| Formula | Symmetry | System | Functional | Result | measured |
|---|---|---|---|---|---|
| Hg₃Te₂I₂ | C2, #5 | - | r²SCAN+rVV10 | total magnetic moment per atom 0.0 μ_B/atom | - |
| PdIn₂ intermetallic | Fm3̄m, #225 | - | r²SCAN | formation energy per atom -0.5 eV per atom | - |
| LaVO4 | P21/c | - | r²SCAN | r2SCAN high-frequency relative permittivity 4.23 | - |
| lanthanum tantalum oxide (LaTaO₄) | Cmc2₁, #36 | - | r²SCAN+rVV10 | static dielectric constant κ 44 | LaTaO4 (monoclinic P21/c): static permittivity 21.2 (ceramic, 300 K, infrared reflectivity fit) |
| potassium niobium sulfide (KNb₃S₆) | P2₁/m, #11 | - | r²SCAN | maximum on-site magnetic moment 0.23 μ_B; μ0M 0.00 T; magnitude of the spin polarisation of the Fermi-level density of states 0.0 %; magnetic energy difference ΔE = E_other − EFM (lowest-energy other order) -8 meV per magnetic atom | - |
| LiAgC₂O₆ | P1̄, #2 | - | r²SCAN+D4 | total magnetic moment per atom 0.0 μ_B/atom | - |
| AlAsO4 | P3121 | - | r²SCAN | volume 14 Å³ per atom | volume 13.66 Å³/atom (diffraction) |
| terbium cobalt nickel silicide (TbCoNiSi₆) | Cmcm, #63 | element: Ni | r²SCAN | mean Ni 2p3/2 core-level shift due to screening 0.17 eV | - |
| calcium lutetium hafnium oxide (Ca₃Lu₂Hf₃O₁₂) | Ia3̄d, #230 | - | r²SCAN | theoretical density 6.92 g cm⁻³; energy above the convex hull of competing phases 146 meV/atom; energy of cohesion 6.96 eV per atom | - |
| Heusler SnMnNi₂ | - | - | r²SCAN | calculated energy band gap 0.0 eV | - |
| lithium copper arsenide (Li₄CuAs₂) | R3m, #160 | - | r²SCAN | total magnetic moment per atom 0.0 μ_B/atom | - |
| Li₂BF₅ | C2/m, #12 | - | r²SCAN | total magnetic moment per atom 0.0 μ_B/atom | - |